Calculated properties

- cubic In$_3$Sb (No. 225): PET-OMAD-S (machine-learned potential) volume 26.1 Å³/atom
- HfNb3N4 (P-6m2), -0.75% biaxial strain in the (10-10) plane: DFT (PBEsol) volume 10.5 Å³/atom
- Y5Al2N7 (R-3m): DFT (PBE) volume 13.0 Å³/atom
- cubic perovskite O$_3$SrZr, at 5 gigapascals: DFT (PBEsol) volume 13.7 Å³/atom; vs lab value: O3SrZr (Pnma) at ambient pressure: volume = 13.79 Å³/atom (diffraction)
- tetragonal Li$_2$O$_6$TaV (No. 83): DFT (PBE) volume 10.7 Å³/atom
- VW2CN2 (Cm), +1.5% biaxial strain in the (010) plane: PET-MAD-S 1.6 (machine-learned potential) volume 10.0 Å³/atom
- TiGeO4 (Cmmm), at 5 GPa: rigid-ion Morse (force field) volume 9.7 Å³/atom
- vacancy-ordered double perovskite Cl$_6$Cs$_2$Sn: DFT (PBEsol) volume 30.8 Å³/atom; vs lab value: volume = 30.97 Å³/atom (diffraction)
- tetragonal As$_6$GaIn$_5$ (No. 115), at 1.5 gigapascals: DFT (PBEsol) volume 26.7 Å³/atom
- rhombohedral AsF$_6$K: PBE+D3 volume 14.2 Å³/atom; vs lab value: volume = 14.17 Å³/atom (291 K, diffraction)
- w-BN (No. 186): vdW-DF-cx volume 6.0 Å³/atom; vs lab value: BN (F-43m): volume = 5.91 Å³/atom (diffraction)
- orthorhombic CdSn$_2$Y (No. 38): PET-MAD-S 1.6 (machine-learned potential) volume 26.8 Å³/atom
- rhombohedral Au$_2$InLi$_4$Sn (No. 160): MACE-MPA-0 (machine-learned potential) volume 17.4 Å³/atom
- W2Si3C5 (R3m), +1% uniaxial strain along [0001]: PET-OMAD-S (machine-learned potential) volume 11.3 Å³/atom
- orthorhombic Br$_2$Cd$_3$Cl$_2$F$_2$ (No. 69): DFT (PBE) volume 29.9 Å³/atom
- monoclinic Nb$_2$O$_8$TiW (No. 8), at 9 gigapascals: DFT (PBEsol) volume 11.9 Å³/atom
- Ti6CN5 (C2/m), -3% biaxial strain in the (001) plane: PET-OMat-S (machine-learned potential) volume 9.3 Å³/atom
- trigonal ordered Hg$_{0.375}$Zn$_{0.625}$S (No. 156): Stillinger-Weber (force field) volume 21.7 Å³/atom
- monoclinic CdMg$_4$O$_6$Zn (No. 6), (001) in-plane biaxial strain of +1%: DFT (PBEsol) volume 10.2 Å³/atom
- monoclinic Br$_2$Cl$_2$W (No. 8), at 3 gigapascals: vdW-DF2 volume 24.9 Å³/atom
- CaTaNb2O6 (Amm2): DFT (PBE) volume 12.8 Å³/atom
- Hg2Zn2P2BrCl (P3m1): PET-OMAD-S (machine-learned potential) volume 24.3 Å³/atom
- orthorhombic NiPt$_3$Si$_8$ (No. 65), at 5 gigapascals: DFT (PBEsol) volume 14.8 Å³/atom
- monoclinic ordered Ge$_{0.5}$Si$_{0.5}$O$_2$ (No. 5), C2-type order, 38% pairs of dissimilar atoms: DFT (PBE) volume 16.2 Å³/atom